stannite Cu2CdSnS4 | r²SCANh | mean atomic volume: 21.2 Å3/atom
Tb2PdAl4Ge2 (space group I4/mmm), (001) surface | r²SCAN | WF: 2.79 eV
rock-salt LaS | r²SCAN+rVV10 | density: 5.63 g/cm³ | E_hull (compound itself excluded from the hull): -146 meV/atom | cohesive energy Ec: 6.12 eV atom⁻¹ | density of states at the Fermi level: 0.57 per eV per atom; vs experiment: density = 5660 kg/m³, cohesive energy = 281.16 kcal/mol
KY(SeO4)2 (space group I-4) | HSE06 | calculated lowest direct bandgap: 5.76 eV
Heusler Cu2TiAl | r²SCAN | magnetization M: 0.00 Bohr magnetons per atom
Pd13Sn2 (space group P-1) | r²SCAN+rVV10 | elongation of the equilibrium morphology: 1 | degree of flatness of the equilibrium particle shape: 1.008 | area-averaged γ of the equilibrium crystal shape (ECS): 1.81 J m-2 | formation energy at a particle size of 5 nm: -0.083 eV atom⁻¹ | sphericity of the equilibrium crystal shape: 0.93
SrCa2WN4 (space group Pbca), substitutional Na on the Ca site | the study of a defect (r²SCAN, against HSE06's band edges, with one trapped carrier's self-interaction removed) | ΔHf of the defect at EF = E_VBM + Eg/2 in its most favorable growth limit: 0.58 eV
SrMnN2 (space group P21/c) | r²SCAN | density: 4.91 g/cm³ | E_hull (compound itself excluded from the hull): 31 meV/atom | cohesive energy Ec: 4.46 eV atom⁻¹
CaPt4Ga2(101) surface (space group P42/mnm) | PBEsol | surface energy σ: 1.57 J m-2
Ga2Ge2O7 (space group C2/c) | r²SCAN | mean atomic volume: 12.1 Å3/atom
Ta2WRu (space group Fm-3m) | r²SCAN | shear modulus G: 128 GPa | Young's modulus (Y): 332 GPa
ScTa3N6(10-1) surface (space group P21/m) | r²SCAN (remark: may be polar) | surface energy σ: 1.07 J m-2
Ru5ZnSi4(001) surface (space group P4/mmm) | RPBE | RPBE molecular adsorption energy of N2: -0.82 eV
HgZn7Te8O32 (space group C2) | r²SCANh | calculated electronic band gap: 1.93 eV
BaMg2GaSi (space group I4mm) | r²SCAN | shear modulus G: 38 GPa | Young's modulus (Y): 90 GPa
Sc4SbTe3 (space group P63/mmc) | r²SCAN | density: 5.53 g/cm³ | E_hull (compound itself excluded from the hull): -4 meV/atom | cohesive energy Ec: 4.48 eV atom⁻¹ | density of states at the Fermi level: 0.50 per eV per atom
LuIn2 (space group Cmmm) | r²SCAN+rVV10 | shear modulus G: 42 GPa | Young's modulus (Y): 105 GPa
Ta4ReAs4 (space group I4/m) | r²SCAN | magnetization M: 0.00 Bohr magnetons per atom
Pb3Zr2TiO9 (space group P3m1) | r²SCAN | density: 7.92 g/cm³ | E_hull (compound itself excluded from the hull): 36 meV/atom | cohesive energy Ec: 5.98 eV atom⁻¹
Ba2Pt3Ga5 (space group Ibam) | r²SCAN | bulk modulus: 78 GPa
ferroelectric orthorhombic HfO2, substitutional vanadium on the Hf site | the study of a defect in HSE06 (with r²SCAN's lattice and size correction) | donor level below the CBM (HSE06): 4.46 eV | acceptor transition level of the defect above the valence band maximum (HSE06): 2.34 eV | deepest defect level from the nearest band edge (HSE06): 2.34 eV
Bi2InNbO7 (space group Pmma), no spin | HSE06 | formation energy: -1.73 eV atom⁻¹
NdMn2Ge2 (space group I4/mmm) | r²SCAN | shear modulus G: 56 GPa | Young's modulus (Y): 137 GPa
In2Te2S (space group R3m) | HSE06 | calculated electronic band gap: 1.34 eV
Zn5Al2S8 (space group C2), element: S | r²SCAN | avg. screening shift (S 2p3/2): 0.92 eV
GdInO3 (space group P63cm) | r²SCANh (remark: the magnetic order is undecided) | magnetization M: 0.47 Bohr magnetons per atom
Tm3Mg2Al(11-21) surface (space group P-3m1) | r²SCAN | WF: 3.29 eV
Mg3Bi2 (space group Ia-3) | r²SCAN | bulk modulus: 36 GPa; vs experiment: Mg3Bi2 (trigonal CaAl2Si2-type, P-3m1): bulk modulus = 37 GPa (300 K, equation of state fit to powder XRD)
BiCu2O4 (space group I41/a), (110) surface | r²SCAN | r2SCAN molecular adsorption energy of H2: -0.06 eV
V3Sb4 (space group C2/m) | r²SCAN | formation energy: -0.25 eV atom⁻¹
cubic YSn3(111) surface | r²SCAN | WF: 3.94 eV
Ge3Si (space group P-4m2), interstitial Zn | the study of a defect in DD-RSH-CAM (with r²SCAN's lattice and size correction) | donor level below the CBM (DD-RSH-CAM): 0.41 eV | deepest defect level from the nearest band edge (DD-RSH-CAM): 0.41 eV